Compound & Space group & System & experiment & Theory & Remark & Result \\
\hline
zinc blende gallium arsenide & F-43m & - & shear modulus = 46.6 GPa, Young's modulus = 120 GPa (zincblende), Poisson's ratio = 0.24, C11 = 119 GPa (300 K), C12 = 53.72 GPa (single crystal, 300 K) & rev-vdW-DF2 & - & polycrystalline shear modulus G 41.1 GPa; Young's modulus (isotropic average) 101 GPa; ν (polycrystalline) 0.233; elastic stiffness c11 101 GPa; elastic stiffness c12 44.3 GPa; elastic stiffness c13 44.3 GPa \\
rhombohedral thallium bismuth sulfide & R-3m & lattice parameters and atomic positions from r2SCAN+rVV10 & band gap = 0.4 eV & G0W0@HSE06 & - & calculated band gap E_g 0.99 eV \\
rock salt lithium bromide & Fm-3m & - & volume = 20.81 Å³/atom (diffraction) & r2SCAN+D4 & - & average volume per atom 20.3 A^3/atom \\
Heusler Pd2HfAl & Fm-3m & - & - & HSE06, corrected for spin-orbit coupling & - & formation energy -0.94 eV/atom \\
A15 Cr3Ga & Pm-3n & - & - & vdW-DF-cx & - & Cr spin magnetic moment m_s 0.00 μB \\
monoclinic Ca2AlTaO6 & P2_1/c & - & - & r2SCAN+D4 & - & formation energy -3.41 eV/atom \\
Heusler Co2TiGa & - & - & formation enthalpy = -217 kJ/mol (give or take 0.027, at 298 K, by direct synthesis calorimetry) & r2SCAN meta-GGA & - & formation energy -0.51 eV/atom \\
zinc-blende CdS & F-43m & - & CdS (hexagonal, class 6mm, P63mc): transverse speed of sound = 1800 m/s (piezoelectrically stiffened shear mode v4D); CdS (hexagonal, point group 6mm, P63mc): longitudinal speed of sound = 4500 m/s (single crystal, extensional mode); CdS (wurtzite, P63mc): Debye temperature = 219 K (0 K) & LAK & - & longitudinal sound velocity 4.28 km s⁻¹; v_T 2.03 km s⁻¹; Debye temperature (Θ_D) 225 K \\
skutterudite EuRu4Sb12 & - & - & - & revPBE & - & average volume per atom 24.8 A^3/atom \\
monoclinic KInSe2 & C2/c & - & KInSe2 (C2/c): band gap = 2.71 eV (film, UV/visible spectroscopy) & revPBE+D3 & it relaxed far from the starting structure & calculated smallest direct gap 1.57 eV \\
chalcopyrite copper iron sulfide & - & - & formation enthalpy = -186 kJ/mol (chalcopyrite, 298 K) & BLYP & - & formation energy -0.46 eV/atom \\
monoclinic Tl2Hg3Te4 & C2/c & lattice parameters and atomic positions from r2SCAN+rVV10 & optical gap = 0.9 eV (at an unstated temperature) & G0W0@r2SCAN & - & calculated band gap E_g 1.46 eV \\
β-sodium ferrite & - & - & ordered moment = 4.2 μB (β, for Fe, 290 K) & optB86b-vdW & - & Fe spin magnetic moment m_s 3.21 μB \\
α-bismuth & - & - & longitudinal speed of sound = 2.18 km/s (polycrystal, 293 K), transverse speed of sound = 1.1 km/s (293 K, isotropic solid), Debye temperature = 120 K (compiled low-temperature limit) & rVV10 & - & longitudinal sound velocity 2.38 km s⁻¹; v_T 1.25 km s⁻¹; Debye temperature (Θ_D) 120 K \\
Gd2O3 & Ia-3 & - & band gap = 5.3 eV (bixbyite) & r2SCAN0 & - & calculated band gap E_g 6.18 eV \\
β-lithium aluminide & Fd-3m & - & formation enthalpy = -13 kcal/mol (298 K) & BEEF-vdW & - & formation energy -0.17 eV/atom \\